DFT results

MgHgIn (P4mm, #99)
functional: GGA-PBEsol
enthalpy of formation: -0.2 eV per atom

ReGe2 (I4/mmm, #139)
functional: r²SCAN
crystal density: 12.37 g cm⁻³
signed distance to the hull of all other phases (positive above): 285 meV atom⁻¹
crystal binding energy relative to isolated atoms: 4.82 eV per atom
DOS(EF): 0.48 per eV per atom

Th2Sb3Se (P4mm)
functional: GGA-PBEsol
enthalpy of formation: -1.1 eV per atom

YIr2Si2 (I4/mmm, #139)
functional: GGA-PBEsol
smallest principal value of the phonon-limited resistivity tensor at 300 K: 11.01 micro-ohm cm
ratio of the largest to the smallest principal resistivity: 2.24
300 K nanowire resistivity for a square cross section 8 nm on a side: 20.9 micro-ohm cm

MnPd2Te (Fm-3m, #225)
functional: r²SCAN
crystal density: 9.45 g cm⁻³
signed distance to the hull of all other phases (positive above): 182 meV atom⁻¹
crystal binding energy relative to isolated atoms: 3.72 eV per atom
DOS(EF): 0.17 per eV per atom

W2TcAsSe5 (Cm, #8)
functional: the Wannier-Mott model (on r2SCAN's masses and permittivity)
exciton Bohr radius (Wannier-Mott model): 15.0 Å
exciton binding energy Eb (Wannier–Mott model): 0.035 eV

Ag2InGaSe4 (I-4)
functional: HSE
theoretical Eg (direct): 1.17 eV
crystal density: 5.57 g cm⁻³
signed distance to the hull of all other phases (positive above): 1 meV atom⁻¹
experiment: AgGa0.5In0.5Se2 (alloy, I-42d): band gap 1.4 eV (optical transmission edge)

CsYTe2 (R-3m, #166)
functional: r2SCAN+rVV10
electron effective mass in the lightest direction: 0.42 mₑ
maximum directional electron effective mass: 0.61 mₑ
m*_DOS,e: 1.22 mₑ
vertical energy gap from the conduction band edge to the next band up: 1.95 eV
closest approach in energy of the next band to the lowest conduction band in the vicinity of the CBM: 1.84 eV
hole effective mass in the lightest direction: 0.39 mₑ